| Crystal | Symmetry | System | Method | Remark | Average volume per atom [Å3/atom] | lab value |
|---|---|---|---|---|---|---|
| Cs₂La₂TeSe₃ | P3m1 | (11-20) in-plane biaxial strain of +1% | r2SCAN meta-GGA | - | 38.6 | - |
| Li2CdGeSe3Te | Cm | - | PET-MAD-S 1.6 (machine-learned potential) | - | 26.0 | - |
| LaSiBi₂ | P4/mmm | - | MS-PBEl | - | 27.4 | - |
| Fe4ZnGaN2 | P-6m2 | - | r2SCAN+rVV10 | - | 10.6 | - |
| Ru₃IrCo₃ | R3m | - | MACE-MPA-0 (machine-learned potential) | - | 13.0 | - |
| Mg2Zn3S2O3 | P1 | - | r2SCAN meta-GGA | - | 14.8 | - |
| FeRhPt | I4mm | - | DFT (PBEsol) | not the ground state | 13.3 | - |
| Nb₆V₅Ni | Immm | - | HSE06 hybrid DFT | - | 15.3 | - |
| Au | I4/mmm | - | MS2 | - | 17.0 | Au (Fm-3m): volume = 16.96 Å³/atom (diffraction) |
| BiIn2SbTe6 | Cm | - | r2SCAN+D3(BJ) | - | 32.7 | - |
| LiHfIrGe | F-43m | - | DFT-LDA | - | 14.5 | - |
| RbLiH₂Br₂Cl₂ | C2 | ε_[010] = -1.2%, uniaxial | DFT (PBEsol) | - | 24.6 | - |
| WPt₂Cd | P4/mmm | - | r2SCAN meta-GGA | - | 16.2 | - |
| Al₅SiTe₄ | I4/m | - | DFT (PBEsol) | - | 22.7 | - |
| CsNa₂NbSe₄ | I-42m | - | HSE06 hybrid DFT | - | 33.8 | - |
| Hf₃Zr₂CrN₆ | P2/m | ε_[100] = +1%, uniaxial | DFT (PBEsol) | - | 11.1 | - |
| MgVRh2 | Fm-3m | - | DFT (PBEsol) | - | 13.8 | - |
| MnTiBr₆ | R-3 | - | DFT (PBEsol) | - | 25.7 | - |
| C4H10O | P1 | - | HSE06+D3(BJ) | - | 7.8 | volume = 7.99 Å³/atom (110 K, diffraction) |
| RuCo₂NiAl₄ | P4/mmm | (100) in-plane biaxial strain of +1.2% | DFT (PBEsol) | - | 12.1 | - |
| ScTiHfN | P-3m1 | - | HSE06 hybrid DFT | - | 16.0 | - |
| Cs₃NbO₄ | Imm2 | (001) in-plane biaxial strain of +1.5% | r2SCAN meta-GGA | - | 26.7 | - |
| Cs₂InBiBr₆ | Fm-3m | (001) in-plane biaxial strain of -1% | r2SCAN meta-GGA | - | 40.4 | - |
| Hg₂CdTe₃ | P-3m1 | - | PET-OMat-S (machine-learned potential) | - | 29.1 | - |